First-principles data

formula & space group & system & method & remark & result & measured \\
\hline
rhombohedral Co3 U1 & R-3m & +3% isotropic strain within the (0001) plane & r2SCAN & - & cell volume per atom 13 Å3/atom & - \\
Cs2MnF2I4 & I4/mmm & - & r2SCAN & - & formation energy -1.8 eV/atom & - \\
rhombohedral C1 Mg1 N2 & R-3m & (11-20) in-plane biaxial strain of -1.5%, no out-of-plane cell relaxation & SCAN+rVV10 & - & directionally averaged hole effective mass (harmonic mean) 1.193 mₑ & - \\
monoclinic Ba3 Ca1 La2 N4 & Pm & at 3 GPa & PBEsol & - & cell volume per atom 23 Å3/atom & - \\
triclinic C22H25Br2NO2S2Pb & P-1 & - & rVV10 & - & min. optical phonon freq. at Γ (imag. as negative) 19.60 cm⁻¹ & - \\
orthorhombic Co4 Ni2 Pd1 Pt1 & Cmmm & at 10 GPa & r2SCAN & - & cell volume per atom 12 Å3/atom & - \\
cubic Al2 La6 N1 O1 & Fm-3m & -1% isotropic strain within the (110) plane & M11-L & doubtful & density of states within about 0.2 eV of the Fermi energy 0.473 states/eV per atom & - \\
orthorhombic Li1 Te2 Yb1 & Imma & - & HSE06 & - & calculated density 6.604 g/cm^3; average nearest-neighbour interatomic distance 2.989 Å; unit-cell parameter a 8.485 Å; cell length b 12.15 Å; cell length c 8.488 Å & - \\
rhombohedral Ge1 Sb2 Zn1 & R3m & - & HSE06 & - & density of states within about 0.2 eV of the Fermi energy 0.132 states/eV per atom & - \\
monoclinic Hf1 Ni3 P4 Pd1 Ti2 & Pm & -1% isotropic strain within the (001) plane & PBEsol & - & cell volume per atom 14 Å3/atom & - \\
GaSb & Fm-3m & - & MN12-SX & - & calculated band gap 0.0 eV & GaSb (cubic, F-43m): band gap = 0.7 eV (300 K) \\
cubic Se1 Y1 & F-43m & - & r2SCAN & - & cell volume per atom 32 Å3/atom & Se1 Y1 (Fm-3m): volume = 23.76 Å³/atom (diffraction) \\